Crystal, Symmetry, Functional, Result, measured
BaCuTe2, "I-4m2, #119", GGA-PBEsol, unit-cell edge length a 4.446 Å; unit-cell edge length c 11.73 Å; theoretical density 6.531 g/cm3; ⟨d_NN⟩ 2.808 Å, -
ilmenite-type ZnSnO3, R-3, r²SCAN, unit-cell edge length a 5.299 Å; unit-cell edge length c 14.06 Å; theoretical density 6.762 g/cm3; ⟨d_NN⟩ 2.030 Å, "a = 5.284, c = 14.091 Å (powder, X-ray diffraction)"
scrutinyite-type SnO2, -, r²SCAN, unit-cell edge length a 4.732 Å; lattice constant b 5.743 Å; unit-cell edge length c 5.238 Å; theoretical density 7.032 g/cm3; ⟨d_NN⟩ 2.035 Å, "a = 4.714, b = 5.727, c = 5.214 Å (powder, X-ray diffraction, on the paper's own axes); SnO2 (P42/mnm): density 6.99 g/cm³"
CdZn3S3Se, "R3m, #160", r²SCAN, unit-cell edge length a 7.902 Å; unit-cell edge length c 9.631 Å; theoretical density 4.627 g/cm3; ⟨d_NN⟩ 2.386 Å, -